formula & space group & system & theory & remark & result & experiment \\
\hline
tetragonal RbAg$_{2}$PS$_{4}$ & I-42m & - & r²SCAN+D3(BJ) & - & E$_{f}$ -0.65 eV per atom & - \\
rhombohedral Sc$_{4}$PtNi$_{2}$In & R-3m & - & r²SCAN+rVV10 & - & E$_{f}$ -0.68 eV per atom & - \\
cubic Sc$_{4}$C$_{3}$ & I-43d & - & DFT-HSE06 & - & computed bandgap energy 1.04 eV & - \\
trigonal NaLiZnS$_{2}$ & P3m1 & - & B3PW91 & - & computed bandgap energy 3.40 eV & NaLiZnS2 (alloy, P-3m1): band gap 3.41 eV (UV-Vis transmission) \\
BaRa2Al3Si3H3 & R3 & - & LAK & doubtful: it includes the strain energy of another functional's geometry & E$_{f}$ -0.42 eV per atom & - \\
orthorhombic ordered Bi$_{2}$Se$_{0.5}$Te$_{2.5}$ & Imm2 & - & SevenNet-l3i5 (machine-learned potential) & - & cell volume per atom 33.5 A^3/atom & - \\
WMoS3Se & - & sheet, +2% uniaxial strain in its plane, at right angles to a shortest lattice vector, other dimensions held & DFT-HSE06 & - & computed bandgap energy 2.00 eV & - \\
Hf2Ge & I4/mcm & +1.5% uniaxial strain along [001], other dimensions held & HSE12s+SOC & doubtful & N(E) within ~0.2 eV of E$_{F}$ 0.372 states/eV per atom & - \\
orthorhombic In$_{2}$B$_{2}$As$_{3}$P & Fmm2 & - & DFT-HSE06 & doubtful: it includes the strain energy of another functional's geometry & E$_{f}$ 0.09 eV per atom & - \\
cubic Mo$_{7}$Co & Im-3m & - & PET-OMat-S (machine-learned potential) & - & lowest optical phonon frequency at Γ (imaginary shown as negative) 94.08 1/cm & - \\
monoclinic Ca$_{2}$Pt$_{6}$Si & C2/m & - & EV93 & - & computed bandgap energy 0.00 eV & - \\
orthorhombic PbSnTeSe & Pmm2 & - & DFT-HSE06 & - & longest center-to-vertex distance in the Te coordination polyhedron 3.295 Å & - \\
monoclinic Na$_{2}$TlInBr$_{4}$ & P2/m & P2/m ordered phase, 62% dissimilar pairs & DFT-r2SCAN & doubtful: it includes the strain energy of another functional's geometry & ΔE relative to the P2/m ordered structure (46% unlike pairs) 42.05 meV per atom & - \\
trigonal CoNiCl$_{6}$ & P-31m & +3% uniaxial deformation along [0001], cell otherwise fixed & r²SCAN+rVV10 & doubtful: the average over energy may be far from the value at the Fermi level itself, and can even change the other way & N(E) within ~0.2 eV of E$_{F}$ 0.481 states/eV per atom & - \\
orthorhombic Al$_{2}$NbVO$_{8}$ & Pmma & - & PET-MAD-S 1.6 (machine-learned potential) & - & cell volume per atom 11.5 A^3/atom & - \\
orthorhombic CuAsS & Pbcn & - & DFT-PBEsol & doubtful: the gap is so narrow that the bands may be inverted & electron band mass 0.36 mₑ & - \\
rhombohedral Sc$_{2}$CF$_{2}$ & R-3m & shear strain of +0.75% between the [11-20] and [0001] directions & r²SCAN+D3(BJ) & doubtful: the result may have an error that comes from the set-up or the analysis & electron band mass 0.68 mₑ & - \\
tetragonal CuAl$_{8}$ & I4/mmm & - & DFT-HSE06 & - & cell volume per atom 15.7 A^3/atom & - \\
epsilon-Bi$_{2}$O$_{3}$ & - & biaxially strained by -2.4% in the (001) plane & HSE12 & - & computed direct gap E$_{g}$,dir 3.442 eV & unstrained Bi2O3 (β, tetragonal, P-421c): band gap 2.58 eV \\
TiNiB & P-3m1 & - & DFT-PBEsol & - & N(E) within ~0.2 eV of E$_{F}$ 0.576 states/eV per atom & - \\
Sr2MgPd4Sb3 & P-4m2 & +3.6% biaxial strain in the (100) plane & DFT-PBEsol & - & cell volume per atom 23.1 A^3/atom & - \\
monoclinic CuAl$_{2}$S$_{3}$I & Cm & under uniaxial strain of +3% in the [100] direction & DFT-HSE06 & - & longest center-to-vertex distance in the I coordination polyhedron 2.707 Å; mean ε$_{trans}$ -0.536 % & - \\
cubic Ni$_{2}$CoSn & F-43m & - & AM05 & - & total magnetic moment per atom 0.24 μB/atom & - \\
tetragonal MoCuAl$_{2}$ & P4/mmm & biaxially strained by +2.4% in the (100) plane & rSCAN & - & N(E) within ~0.2 eV of E$_{F}$ 0.605 states/eV per atom; average band velocity magnitude at E$_{F}$ 3.617 10⁵ m/s; E$_{strained}$ − E$_{unstrained}$ 7.621 meV per atom; average in-plane normal stress (+ tensile, − compressive) 3.638 GPa & - \\